Formula & Space group & Case & Method & Volume per atom [A^3/atom] & observed \\
\hline
orthorhombic CuGeNO & Pmc2$_1$, no. 26 & - & PBEsol & 13 & - \\
monoclinic Ta$_2$WO$_8$ & Cm, no. 8 & +1.5% (001) biaxial strain & SevenNet-0 (machine-learned potential) & 15 & - \\
cubic ordered Ga$_{0.75}$Al$_{0.25}$N & P$\bar{4}$3m, no. 215 & uniaxial strain ε = +0.8% along [001] & GFN1-xTB (tight binding) & 13 & - \\
rhombohedral Lu$_2$PbI$_2$ & R$\bar{3}$m, no. 166 & -1.5% (0001) biaxial strain & HSE06+D3(BJ) & 32 & - \\
KPtO6I & P312 & -0.75% biaxial strain in the (11-20) plane & SCAN+rVV10 & 15 & - \\
tetragonal SnSe$_3$ & P4/mmm, no. 123 & - & PBEsol & 24 & - \\
Cs2Y2MgZnSe6 & Amm2 & - & r2SCAN & 31 & - \\
trigonal Al$_3$NPSb & P3m1, no. 156 & - & PBEsol & 19 & - \\
monoclinic Au$_2$Ga$_2$SeS$_3$ & Cm, no. 8 & - & r2SCAN+D3(BJ) & 24 & - \\
Hf2InC & R-3m & - & SCAN+rVV10 & 17 & - \\
orthorhombic YGe$_3$ & Cmcm, no. 63 & +1.6% (010) biaxial strain & r2SCAN & 21 & - \\
cubic Rb$_2$NaCaF$_6$ & Fm$\bar{3}$m, no. 225 & - & SCAN+rVV10 & 17 & - \\
triclinic Na$_2$HPS$_4$ & P1, no. 1 & - & PET-MAD-S 1.6 (machine-learned potential) & 23 & - \\
Si & Ia-3 & - & PBEsol & 18 & volume 18.26 Å³/atom (diffraction) \\
rhombohedral LiThNSe & R$\bar{3}$m, no. 166 & - & optPBE-vdW & 19 & - \\
cubic MgTiRhTl & F$\bar{4}$3m, no. 216 & - & WC & 17 & - \\
MgZn5S5Se & P3m1 & - & PBEsol & 20 & - \\
orthorhombic Ni$_2$PdS$_4$ & Cmmm, no. 65 & at a pressure of 6 GPa & PBEsol & 14 & - \\
cubic MgZrRu$_4$ & F$\bar{4}$3m, no. 216 & - & OFR2 & 16 & - \\
monoclinic Cu$_4$AlGaS$_6$ & Cm, no. 8 & - & PBEsol & 18 & - \\
rhombohedral HgZn$_3$Se$_2$Te$_2$ & R3m, no. 160 & - & PET-OMat-S (machine-learned potential) & 28 & - \\
cubic Ag$_3$Ga & Pm$\bar{3}$m, no. 221 & - & PET-OMat-S (machine-learned potential) & 18 & - \\
cubic AuSb & Fm$\bar{3}$m, no. 225 & - & LAK & 25 & - \\
Nb2VMo & Fm-3m & - & PBEsol & 16 & - \\